When a sheet of GeSb2Te4 (R3m) (1 layer) is calculated with LDA, the calculated E_g^dir is 0.522 eV. When a neutral O vacancy (site 2 of 3) in NbTi3O8 (Cmmm) (24-atom cell, from the pure elements) is calculated with SevenNet-l3i5 (machine-learned potential), the ΔE_f is 5.06 eV. We ran PBE on Sr4Se3S (Pm-3m) and found that its harmonic average of the effective mass of holes over crystal directions is 0.447 m₀, its G_VRH is 28.34 GPa, its modulus of elasticity (Hill average) is 69.70 GPa, its maximum zone-centre phonon frequency ω_max of the modelled cell is 158.2 cm-1, its ΔE_mix vs. Fm-3m SrS and Fm-3m SrSe is 10.37 meV/atom and its Poisson's ratio from the Hill-averaged bulk and shear moduli is 0.230. We ran PBEsol on GeSi2C2Sn (I-4m2) and found that its DOS near E_F (about ±0.4 eV) is 0.165 states/eV per atom. We ran PBE on a (111)-oriented L12 Au3Ni surface (Pm-3m) (film 4.6 angstroms in thickness) and found that its vacuum work function is 5.41 eV. We ran PET-MAD-S 1.6 (machine-learned potential) on Hg2Zn3S4Se (R3m) and found that its C44 is 18.87 GPa, its Poisson's ratio from the Hill-averaged bulk and shear moduli is 0.343, its polycrystalline longitudinal sound velocity is 3.957 km/s, its polycrystalline transverse sound velocity is 1.935 km/s and its elastic-constant Debye temperature T_D is 228.6 K. When SiGe3 (Cm) is calculated with PBEsol, the calculated bandgap is 0.15 eV. When In4Au (Ccce) is calculated with PBE, the a-axis lattice constant is 6.414 Å, the lattice parameter b is 12.37 Å, the length of lattice vector c is 6.531 Å, the crystallographic density D_x is 8.415 g/cc, the nearest-neighbor distance averaged over all atoms is 2.897 Å and the Au–neighbour distance averaged over the 8 closest atoms is 2.898 Å. When SnTiBa2O6 (P4/mmm) is calculated with rigid-ion Morse (force field), the atomic volume is 13.4 Å^3/atom. We ran PET-OMat-S (machine-learned potential) on the (110) surface of B2 PdAl (Pm-3m) (10.9 Å film) and found that its E_surf is 1.09 J m⁻². We ran r2SCAN+D3(BJ) on BiSb3S6 (Cm) (remark: doubtful) and found that its harmonic average of the effective mass of holes over crystal directions is 1.233 m₀. When a (110)-oriented NbTaN2 surface (Cmc2_1) (film 8.2 angstroms in thickness) is calculated with vdW-DF-cx (remark: doubtful: it includes the strain energy of another functional's geometry), the E_surf is 3.52 J m⁻². We ran PBEsol on a (110)-oriented Ca8SrBa surface (P4/m) (film 18.6 angstroms in thickness) and found that its E_surf is 0.57 J m⁻². We ran PBEsol on YGdN2 (P4/mmm) and found that its DOS near E_F (about ±0.2 eV) is 0.040 states/eV per atom, its spin polarisation near the Fermi level is 62.49 % and its highest spin moment of any atom is 6.786 μ_B. In the lab, MoO3 (Pnma) shows an electron affinity of 6.4 eV. When a two-dimensional structure of MoO3-II (1 layer thick) is calculated with SCAN, the conduction band minimum below the vacuum level is 6.96 eV. In experiments on TiZnO3 (R-3), the formation enthalpy is -309.1 kcal/mol (298 K). When ilmenite-type TiZnO3 (R-3) is calculated with r²SCAN, the formation energy from the elements is -2.69 eV/atom. When a (110)-oriented B2 AlRu surface (Pm-3m) (film 8.4 angstroms in thickness) is calculated with r²SCAN, the vacuum work function is 4.70 eV. We ran PET-MAD-S 1.6 (machine-learned potential) on the (010) surface of TaNbP2 (Pc) (14.1 Å film) and found that its E_surf is 2.29 J m⁻². We ran r²SCAN on MoCrW2O12 (Imm2) and found that its atomic volume is 13.9 Å^3/atom. When AlB2-type HfB2 (P6/mmm) is calculated with PBEsol, the DOS near E_F (about ±0.4 eV) is 0.089 states/eV per atom. In experiments on Sb2S3 (Pnma), the volume is 24.37 Å³/atom (diffraction). When Sb2S3 (R-3m) is calculated with PBE+D3(BJ), the atomic volume is 23.6 Å^3/atom. We ran PBEsol on a (010)-oriented IrTiSi2 surface (P2_1/m) (film 8.0 angstroms in thickness) and found that its DOS near E_F (about ±0.2 eV) is 0.622 states/eV per atom. When a sheet of 3R-MoS2 (R3m) (2 layers) is calculated with HSE06@PBE, the calculated bandgap is 1.77 eV. When a neutral H interstitial in GaBNSb (R3m) (28-atom cell) is calculated with rev-vdW-DF2, the DOS near E_F (about ±0.4 eV) is 0.126 states/eV per atom.